When the (101) surface plane of tetragonal ordered Sr0.5Ca0.5 (P4/mmm, No. 123) (film 13.4 angstroms in thickness) is calculated with PBE, the ⟨dNN⟩ is 3.975 Å, the film thickness (nucleus to nucleus) is 9.954 Å and the shortest interatomic contact is 3.925 Å.
When the (001) surface plane of cubic TlCl (thallium(I) chloride) (Fm-3m, No. 225) (film 13.1 angstroms in thickness) is calculated with PBE0@PBE, the computed smallest direct gap is 4.619 eV. When bulk TlCl (CsCl structure, Pm-3m) is measured, the smallest direct gap is 3.41 eV (4.2 K, X6+ to X6-).
We ran LDA on v_Mn[0] in B2 VMn (cell size N_atoms = 32) and found that its average displacement of first-nearest-neighbor atoms away from the defect site is -0.048 Å and its largest atomic shift in the host crystal is 0.048 Å.
We ran LDA on the (110) surface plane of tetragonal RuNiAl2 (P4/mmm, No. 123) (film 10.5 angstroms in thickness) (remark: doubtful: it includes the strain energy of another functional's geometry) and found that its E_surf is 2.31 J/m².
We ran PBE on trigonal ZnHgSSe (P3m1, No. 156) and found that its mean atomic volume is 25.2 Å3/atom.
We ran r2SCAN on Al_V[0] in 211 MAX phase vanadium aluminum carbide (cell size N_atoms = 32) and found that its DOS within ~0.4 eV of EF is 0.501 states/eV per atom.
We ran LDA on a nanosheet of rhombohedral InSbSTe2 (R3m, No. 160) (number of layers: 2) (remark: doubtful) and found that its VBM depth below vacuum is 5.84 eV.
When rhombohedral InAlNSb (R3m, No. 160) is calculated with PBE, the cell parameter a is 3.937 Å, the lattice constant c is 19.91 Å, the mass per unit volume is 5.174 g/cm^3, the ⟨dNN⟩ is 2.175 Å and the shortest interatomic contact is 1.866 Å.
When monoclinic Ge2Sb4SeTe7 (Cm, No. 8) is calculated with HSE06@PBE (remark: doubtful: the step to a band edge, which was taken from another method's bands, may not hold here), the computed band gap is 0.35 eV.
When M-carbon (C) (C2/m) is calculated with PBEsol, the mean atomic volume is 5.9 Å3/atom. Measurements on C (Fd-3m) find a volume of 5.67 Å³/atom (293 K, diffraction).
We ran PBE on the (001) surface plane of tetragonal Na4SnS4 (sodium tetrathiostannate) (P-42_1c, No. 114) (film 13.9 angstroms in thickness) and found that its E_vac − E_CBM is 3.46 eV.
When rhombohedral LaAlO3 (R-3c) is calculated with PBE0, the computed band gap is 6.29 eV. Measurements on it find a band gap of 5.6 eV (single crystal, optical measurement).
When In2B2AlSb5 (C2221) is calculated with r2SCAN, the mass per unit volume is 5.533 g/cm^3, the ⟨dNN⟩ is 2.475 Å, the cell parameter a is 5.961 Å, the lattice constant b is 30.34 Å, the lattice constant c is 5.888 Å and the mean interatomic distance between boron and its 4 nearest neighbouring atoms is 2.383 Å.
We ran HSEsol on a nanosheet of beta-lead(II) oxide (number of layers: 3) and found that its computed band gap is 3.05 eV. When bulk PbO (orthorhombic, Pbcm) is measured, the band gap is 2.67 eV (300 K, indirect).
When trigonal HfSiC2 (P3m1, No. 156) is calculated with PBE0, the computed widest band gap in the vicinity of the Fermi level is 2.631 eV and the computed electronic gap between occupied and empty levels is 2.631 eV.
We ran PBE on the (001) surface plane of orthorhombic PtCu4 (Immm, No. 71) (film 19.5 angstroms in thickness) and found that its DOS within ~0.2 eV of EF is 0.372 states/eV per atom.
We ran LDA on the (11-20) surface plane of hexagonal KCaCO3F (P-6m2, No. 187) (film 5.2 angstroms in thickness) (remark: doubtful: it includes the strain energy of another functional's geometry) and found that its E_surf is 0.55 J/m².
We ran PBE on tetragonal SnSe2 (tin diselenide) (I-42d, No. 122) and found that its cell parameter a is 6.300 Å and its lattice constant c is 10.46 Å.
When a neutral Pt vacancy (next to 1 Ge, 6 Pt and 3 Si) in Pt8GeSi3 (P2/m) (24-atom cell) is calculated with PBEsol, the average displacement of first-nearest-neighbor atoms away from the defect site is -0.052 Å and the largest atomic shift in the host crystal is 0.240 Å.
When orthorhombic germanium monosulfide (Pnma, No. 62) is calculated with r2SCAN, the computed smallest direct gap is 1.371 eV. In experiments on it, the smallest direct gap is 1.59 eV (single crystal, 295 K, photoreflectance).
When Zn_Ni in fcc nickel (sublattice concentration 1/27) is calculated with PBEsol, the DOS within ~0.4 eV of EF is 1.472 states/eV per atom, the spin polarization near EF is -63.35 % and the largest on-site spin moment is 0.646 μ_B.
When the (110) surface plane of chalcopyrite copper aluminum disulfide (film 3.8 angstroms in thickness) is calculated with PET-OMAD-S+D3(BJ) (machine-learned potential), the E_surf is 0.73 J/m².
We ran PET-OMat-S (machine-learned potential) on face-centered cubic palladium and found that its bulk modulus B0 is 159 GPa. In experiments on it, the bulk modulus is 180.8 GPa (298 K, isothermal).
We ran PBE on monoclinic K4Na2Al2As3P (Cm, No. 8) and found that its static relative permittivity is 12.2.